compound	space group	system	functional	remark	calculated electronic band gap [eV]	experiment
antiperovskite AlCLa3	-	-	OFR2	-	0.00	-
HfMoN4Zr2	I4/mmm, no. 139	-	HSE06 hybrid DFT	-	0.00	-
ScAlN2	I41/amd	at 8 GPa	HSE06 hybrid DFT	-	2.06	-
N3OS2Y6	C2/m, no. 12	in the Sc6N3S2O lattice	r2SCAN meta-GGA	-	0.00	-
As2Hg	Pna2_1, no. 33	-	HISS	-	1.20	-
CMo2Zr	P6_3/mmc, no. 194	-	r2SCAN+SOC	-	0.00	-
HgZn2Se3	Imm2	-	HSE06 hybrid DFT	-	1.36	-
ordered In0.5Ga0.5P0.25Sb0.25As0.5	Pm, no. 6	in the In2Al2PSbAs2 lattice	HSE06 hybrid DFT	-	0.56	-
MgSc2Zr	P4/mmm, no. 123	-	SCAN	-	0.00	-
AuBa2Sb	Amm2, no. 38	-	WC	-	0.00	-
CoPSe	Pmn2_1, no. 31	-	HSE06 hybrid DFT	doubtful	0.76	-
KBe4As3	P4/mmm	-	GAM	-	0.19	-
La2LuNi2	Cmmm, no. 65	-	BEEF-vdW	-	0.00	-
BaLaSr8Zn2	I4/mmm, no. 139	-	vdW-DF2	-	0.00	-
ThNF	R-3m	+2.25% biaxial strain in the (0001) plane, other dimensions held	DD-RSH-CAM	-	4.26	unstrained ThNF (R-3m): band gap 3.0 eV (approximate experimental value)
Ag2BaGaGe	I4mm, no. 107	-	HSE06 hybrid DFT	-	0.00	-
2H-SnS2	P-3m1	-	HSE06+D3(BJ)	-	2.23	band gap 2.2 eV (2H, indirect)
Mo2AuC	R-3m	-	HSE06 hybrid DFT	-	0.00	-
delafossite O2PdRh	-	-3% strain along [11-20], no Poisson relaxation	HSE06 hybrid DFT	-	0.00	unstrained O2PdRh (R-3m): band gap 0 eV (metallic, no gap)
Cs2Mg2S4Sr	C2/m, no. 12	(001) plane strained biaxially by +1.6%	HSE06 hybrid DFT	-	3.60	-
CuAlTe2	I-42d	-	HSE06 hybrid DFT	-	2.20	band gap 2.06 eV (chalcopyrite, 300 K)
Pt5Ta	P2/m, no. 10	-	DFT-LDA	-	0.00	-
AgMnO2	C2/m, no. 12	(100) plane strained biaxially by +1%	HSE06 hybrid DFT	not the ground state	1.84	unstrained AgMnO2 (C2/m): band gap 1.43 eV (powder, indirect optical transition)
LaCoGa5	P4/mmm	-	WC	-	0.00	-